DFT results

| compound | symmetry | case | functional | remark | calculated Eg [eV] | experiment |
|---|---|---|---|---|---|---|
| Li₂YFe₃Te₆ | #162 | - | r2SCAN | - | 0.00 | - |
| AgGaS2 | P2/m | - | HSE06 | - | 1.90 | AgGaS2 (I-42d): band gap 2.7 eV |
| ZrO₂ | #143 | - | HSE06 | - | 4.83 | ZrO2 (phase not stated): band gap 5.8 eV |
| Pr₂Cd₃Sb₄ | #63 | no spin | r²SCAN+rVV10 | 4f levels left out | 0.00 | - |
| Ti2ReAl | Cmcm | - | r2SCAN | - | 0.00 | - |
| Y₂TaPdS₆ | #2 | - | r²SCAN+rVV10 | - | 0.00 | - |
| TlAgF₄ | #14 | - | GW (G0W0@HSE06) | - | 2.68 | - |
| SrS3O9 | C2 | - | GW (G0W0@r²SCAN) | - | 6.96 | - |
| SrGe₂Si₂O₇ | #148 | - | HSE06 | - | 4.31 | - |
| Zr₃Se₅ | #2 | no spin | r²SCAN+rVV10 | - | 0.00 | - |
| Sc₂IrO₆ | #162 | - | HSE06 | - | 1.13 | - |
| α-N | #205 | no spin | r2SCAN | - | 8.28 | N2 (Pa-3): optical gap 8.5 eV (film, 6 K, VUV absorption) |
| Ac2NI3 | P-1 | - | HSE06 | - | 3.85 | - |
| SnWO₄ | #52 | - | GW (G0W0@r²SCAN) | - | 2.94 | band gap 1.7 eV (α, orthorhombic) |
| Bi₂PtO₆ | #163 | - | r²SCAN+rVV10 | - | 0.62 | - |
| HfMoC2 | R3m | - | r2SCAN | - | 0.00 | - |
| Bi2NiMnO6 | C2/c | - | r²SCAN+U | - | 1.35 | - |
| Mg2NiP2 | Cmcm | - | r²SCAN+rVV10 | - | 0.00 | - |
| AlB2-type TiB₂ | #191 | - | HSE06 | - | 0.00 | band gap 0 eV (a metal, no gap) |
| SiNI | #29 | - | HSE06 | - | 3.50 | - |
| Nb₂MoO₆ | #33 | - | HSE06 | - | 1.38 | - |
| NiV₂Cl₆ | #12 | - | r²SCAN+U | - | 1.48 | - |
| Cu₂SnO₅ | #1 | - | r²SCAN+rVV10 | - | 0.00 | - |
| Rb₇InGe₈Te₁₂ | #146 | - | HSE06 | - | 1.95 | - |